Simulation summary

| Crystal | Symmetry | System | measured | Functional | Computed bandgap [eV] |
|---|---|---|---|---|---|
| TaMoW6 | #123 | - | - | HSE | 0.0 |
| A15 Mo3Ir | - | -1% uniaxial strain parallel to [111] | unstrained Mo3Ir (Pm-3n): band gap 0 eV (a metal, no gap) | HSE | 0.0 |
| GeSeH2 | #8 | - | - | r2SCAN+rVV10 | 2.3 |
| SnPtS2Se2 | C2/m | -0.8% uniaxial strain along [001] | - | HSE06+D3(BJ) | 0.9 |
| MgTe | #216 | +1% uniaxial strain parallel to [001] | unstrained MgTe (F-43m): band gap 3.5 eV (quoted in the Experimental column of Table 1) | GGA-PBEsol | 2.3 |
| RbBa2TaO5 | Immm | - | - | GW (G₀W₀@HSE06) | 5.1 |
| LiHfCu4 | F-43m | - | - | r²SCAN | 0.0 |
| BaSiP2O8 | #12 | -3% [010] uniaxial strain, lateral dimensions fixed | - | B3LYP | 7.8 |